rhombohedral Pt5CeSb (R-3) / DFT-PBE / volume: 18.8 Å^3/atom; vs lab value: volume 18.37 Å³/atom (293 K, diffraction)